{"formula": "triclinic Sb2SnTeSe4", "sg": "P1, #1", "xc": "PBEsol", "remark": "doubtful: the k-points may have missed a band edge, or a crossing of bands", "electron effective mass m* [m_e]": 0.76}
{"formula": "SnHfBr6", "sg": "C2/m", "xc": "rev-vdW-DF2", "remark": "doubtful", "electron effective mass m* [m_e]": 0.61}
{"formula": "LiAgCrO4", "sg": "I-4", "xc": "HSE06", "computed min. direct gap [eV]": 3.271}
{"formula": "tetragonal hafnium titanate", "sg": "P-421m, #113", "case": "-1.6% biaxial strain in the (001) plane", "xc": "PBEsol", "atomic volume [A^3/atom]": 11}
{"formula": "triclinic Cu2Sc2Se2TeS", "sg": "P1, #1", "xc": "HSE06", "computed min. direct gap [eV]": 1.325}
{"formula": "CsInCl3", "sg": "Pm-3m", "xc": "LDA", "mean density of states in a window of roughly ±0.2 eV centred on EF [states/eV per atom]": 0.174}
{"formula": "hexagonal Co3Ni", "sg": "P63/mmc, #194", "xc": "OFR2", "net magnetization [μB per atom]": 1.4}
{"formula": "rhombohedral CaGe2P2", "sg": "R-3m, #166", "case": "+0.8% biaxial strain in the (0001) plane", "xc": "LDA", "mean density of states in a window of roughly ±0.2 eV centred on EF [states/eV per atom]": 0.089}
{"formula": "tetragonal MnRh2Al4", "sg": "P4/mmm, #123", "case": "on the lattice of MnRh2Cd4", "xc": "MACE-MPA-0 (machine-learned potential)", "bulk modulus B0 [GPa]": 29}
{"formula": "rhombohedral Nb5CN4", "sg": "R-3m, #166", "case": "at 1.5 GPa", "xc": "r2SCAN", "computed electronic band gap [eV]": 0.0}
{"formula": "tetragonal TiCo4Al3", "sg": "P4/mmm, #123", "case": "-1.2% biaxial strain in the (110) plane", "xc": "PET-OMat-S (machine-learned potential)", "energy relative to the unstrained structure [meV atom⁻¹]": 3.487, "mean in-plane stress σ∥ (positive = tensile) [GPa]": -3.991}
{"formula": "monoclinic Pt3Ni3Ge4", "sg": "Cm, #8", "case": "at 10 GPa", "xc": "r2SCAN", "computed electronic band gap [eV]": 0.0}
{"formula": "orthorhombic IrCo5Ag2", "sg": "Amm2, #38", "case": "-0.5% uniaxial strain along [001]", "xc": "HISS", "mean density of states in a window of roughly ±0.2 eV centred on EF [states/eV per atom]": 0.321, "spin polarization near EF [%]": -40.50, "maximum atom-resolved spin moment [μB]": 2.099}
{"formula": "Li3PO4", "sg": "I-42m", "xc": "PBEsol", "bulk modulus B0 [GPa]": 78}
{"formula": "orthorhombic GaAl3P2As2", "sg": "Cmm2, #35", "xc": "DD-RSH-CAM", "computed min. direct gap [eV]": 1.953}
{"formula": "Ti2InN", "sg": "P63/mmc", "case": "+3% biaxial strain in the (0001) plane", "xc": "LDA", "mean density of states in a window of roughly ±0.2 eV centred on EF [states/eV per atom]": 0.582}
{"formula": "trigonal ZrVN2", "sg": "P3m1, #156", "case": "+2% biaxial strain in the (0001) plane", "xc": "LDA", "mean density of states in a window of roughly ±0.4 eV centred on EF [states/eV per atom]": 0.631}
{"formula": "PuPt", "sg": "Pm-3m", "measured": "PuPt (Cmcm): saturation moment per atom = 0.11 μB (magnetisation)", "xc": "LDA (VWN)", "net magnetization [μB per atom]": 2.7}
{"formula": "K2NiF4-type dicalcium silicate", "xc": "GLLB-SC", "electron effective mass m* [m_e]": 0.70}
{"formula": "rhombohedral Sc3AlO6", "sg": "R3, #146", "xc": "SCAN", "remark": "doubtful", "harmonic average of the effective mass of holes over crystal directions [m_e]": 1.417}
{"formula": "orthorhombic scandium(III) telluride", "sg": "Fmm2, #42", "xc": "rev-vdW-DF2", "computed electronic band gap [eV]": 0.3}
{"formula": "monoclinic CsNa2TaSe3O", "sg": "Cm, #8", "xc": "B3LYP", "computed electronic band gap [eV]": 3.8}
{"formula": "cubic Sr2ScNbO6", "sg": "Fm-3m, #225", "xc": "r2SCAN", "computed min. direct gap [eV]": 3.259}
{"formula": "trigonal Ca3Al3Sn2VO14", "sg": "P321, #150", "xc": "r2SCAN0", "computed electronic band gap [eV]": 4.4}